How well do first-principles methods describe zinc-blende CdS (F-43m)?

Formation energy: calculated: MACE-MPA-0+D3(BJ) (machine-learned potential) -0.681 eV/atom; r²SCANh -0.841 eV/atom; DFT-PBEsol -0.636 eV/atom; PET-OMat-S (machine-learned potential) -0.647 eV/atom; MS2 -0.64 eV/atom; WC -0.713 eV/atom; DFT (LDA) -0.676 eV/atom; DFT-r2SCAN -0.807 eV/atom; LAK -0.93 eV/atom; SevenNet-l3i5+D3(BJ) (machine-learned potential) -0.685 eV/atom; revPBE+D3 -0.619 eV/atom; revPBE -0.638 eV/atom; DFT-PBE -0.658 eV/atom; r²SCAN+D3(BJ) -0.844 eV/atom | measured: -147.6 kJ/mol, or -0.7651 eV/atom (formation enthalpy, powder, 298 K, oxide melt drop solution calorimetry); -148 kJ/mol, or -0.765 eV per atom (formation enthalpy, give or take 0.022, at 298 K, by oxide melt solution calorimetry)